First-principles data

Task: estimate the MACE-MPA-0 (machine-learned potential) result for Sc6Ni2Ga3Sn (I4mm) (remark: without LO-TO splitting).
Answer: maximum zone-center phonon frequency (no LO-TO splitting) 229 cm-1

Task: estimate the PBEsol result for La5Ge4 (C2/m) (remark: without LO-TO splitting).
Answer: maximum zone-center phonon frequency (no LO-TO splitting) 184 cm-1

Task: estimate the PBEsol result for Pb2ZrO6 (P-3m1) (remark: without LO-TO splitting).
Answer: maximum zone-center phonon frequency (no LO-TO splitting) 509 cm-1

Task: estimate the SevenNet-l3i5+D3(BJ) (machine-learned potential) result for NaBiSn2O6 (P4/mmm) (remark: without LO-TO splitting).
Answer: maximum zone-center phonon frequency (no LO-TO splitting) 765 cm-1

Task: estimate the PBEsol result for TaRh (P21/m) (remark: without LO-TO splitting).
Answer: maximum zone-center phonon frequency (no LO-TO splitting) 212 cm-1

Q: What does PET-OMat-S (machine-learned potential) give for LaMnC2 (P4_1) (remark: without LO-TO splitting)?
A: The maximum zone-center phonon frequency (no LO-TO splitting) is 1124 cm-1.

Q: What does rVV10 give for SbCl5 (antimony(V) chloride) (P2_1/c) (1 GPa) (remark: without LO-TO splitting)?
A: The maximum zone-center phonon frequency (no LO-TO splitting) is 353 cm-1.

Q: What does HSE06 give for Sc4Bi2PSe (P4/mmm) (remark: without LO-TO splitting)?
A: The maximum zone-center phonon frequency (no LO-TO splitting) is 266 cm-1.

Task: estimate the PBEsol result for AgCd2InSe4 (I-42m) (remark: without LO-TO splitting).
Answer: maximum zone-center phonon frequency (no LO-TO splitting) 202 cm-1

Q: What does PET-MAD-S 1.6+D3(BJ) (machine-learned potential) give for ZrTiSnS6 (R3) (remark: without LO-TO splitting)?
A: The maximum zone-center phonon frequency (no LO-TO splitting) is 362 cm-1.

Q: What does r2SCAN+D3(BJ) give for CO2 (carbon dioxide) (P4_2/mnm) (1.5 GPa) (remark: without LO-TO splitting)?
A: The maximum zone-center phonon frequency (no LO-TO splitting) is 2373 cm-1.
In experiments on CO2 (alpha-CO2 (cubic), Pa-3), the highest zone-centre phonon is 2344 cm⁻¹ (film, 65 K, infrared transmission spectroscopy).

Task: estimate the EAM (force field) result for PtCu8 (I4/mmm) (remark: without LO-TO splitting).
Answer: maximum zone-center phonon frequency (no LO-TO splitting) 251 cm-1